DFT results

crystal, symmetry, method, result, measured
TlInS2, I-4m2, "a learned potential, harmonic, on a structure that the potential relaxed and DFT didn't", "lowest optical phonon at Γ (negative if imaginary) by a learned potential 36 cm⁻¹; highest phonon at Γ without the LO shift by a learned potential 293 cm⁻¹; lowest phonon among the waves that double the cell (negative if imaginary) by a learned potential 21 cm⁻¹; most imaginary phonon (negative, or 0 if there is none) by a learned potential 0 cm⁻¹; top of the phonon spectrum by a learned potential 349 cm⁻¹; mean phonon frequency by a learned potential 153 cm⁻¹", -
tetragonal BeHf5Te2, I4/mcm, r²SCAN+rVV10, volume 20 Å³/atom, -
hexagonal GeCl2, P6_2, rev-vdW-DF2, volume 30 Å³/atom, -
rhombohedral CoCa4O5, R-3m, r²SCAN+rVV10, net magnetic moment 0.0 μB/atom, -
LiCaC2N, C2/m, DFT (r2SCAN), volume 14 Å³/atom, -
monoclinic WCaSr2O6, C2/m, hybrid DFT (HSE06), calculated band gap 4.5 eV, "WCaSr2O6 (double perovskite, P21/c): band gap = 3.51 eV (powder, optical gap quoted from earlier work)"
La5Sb3As, P63/mcm, DFT (r2SCAN), energy above competing phases 36 meV/atom; states at Fermi level 0.60 per eV per atom, -
monoclinic NaHF5B, Pc, DFT (r2SCAN), volume 11 Å³/atom, -
tetragonal FeCaO4, I4_1/amd, r²SCAN+U, formation energy -1.6 eV/atom, -
orthorhombic FeZr3B4, Pmmm, DFT (PBE), largest atomic moment 0.77 μB; magnetisation 0.05 T; size of the spin polarisation at Fermi level 44 %; lead of parallel spins over the best other order 3 meV per magnetic atom, -
hexagonal Pb2CdRh3, P6/mmm, DFT (r2SCAN), calculated band gap 0.0 eV, -
hexagonal Bi2AuLu3Tm3, P-62m, "PBEsol, harmonic", "lowest optical phonon at Γ (negative if imaginary) by PBEsol 39 cm⁻¹; highest phonon at Γ without the LO shift by PBEsol 121 cm⁻¹; lowest phonon among the waves that double the cell (negative if imaginary) by PBEsol 19 cm⁻¹; most imaginary phonon (negative, or 0 if there is none) by PBEsol 0 cm⁻¹; top of the phonon spectrum by PBEsol 140 cm⁻¹; mean phonon frequency by PBEsol 81 cm⁻¹", -
tetragonal Nb2Ru2Ba3O12, P4/mmm, DFT (r2SCAN), largest atomic moment 1.13 μB; magnetisation 0.19 T; size of the spin polarisation at Fermi level 92 %; lead of parallel spins over the best other order 1 meV per magnetic atom, -
tetragonal ThCl4, I4_1/amd, hybrid DFT (HSE06), calculated band gap 5.3 eV, -
monoclinic Sn2AcIBr6, P2_1/m, r²SCAN+rVV10, density 5.34 g/cm³; energy above competing phases 24 meV/atom; cohesive energy 3.50 eV/atom, -
Be3N2, Ia-3, r²SCAN+rVV10, formation energy -1.3 eV/atom, "formation enthalpy = -135.7 kcal/mol, or -1.177 eV/atom (298 K)"